Simulation summary

When Cd3Zn2S4Se (R3m, #160) is calculated with LDA, the volume is 23 Å³ per atom.
We ran PET-OMAD-S (machine-learned potential) on TiAg2In (F-43m, #216) and found that its volume is 18 Å³ per atom.
We ran MACE-MPA-0 (machine-learned potential) on Mn2CoSn (F-43m) (-1% biaxial strain in the (111) plane) and found that its volume is 14 Å³ per atom.
We ran optB86b-vdW on L12 Pt3Ag (uniaxial [110] strain of +2%) and found that its volume is 16 Å³ per atom. When unstrained Pt3Ag (Pm-3m) is measured, the volume is 14.83 Å³/atom (diffraction).
When HfTa3Nb2C3 (P3m1, #156) is calculated with GGA-PBEsol, the volume is 14 Å³ per atom.
We ran BEEF-vdW on LaAg3Zn2 (P6/mmm, #191) and found that its volume is 21 Å³ per atom.
When rhombohedral Sb (R-3m, #166) is calculated with PET-OMAD-S (machine-learned potential), the volume is 30 Å³ per atom. In the lab, it shows a volume of 30.21 Å³/atom (299 K, diffraction).
When B20 NiSi (P213) is calculated with r²SCAN, the volume is 11 Å³ per atom. In experiments on NiSi (Pnma), the volume is 12.15 Å³/atom (diffraction).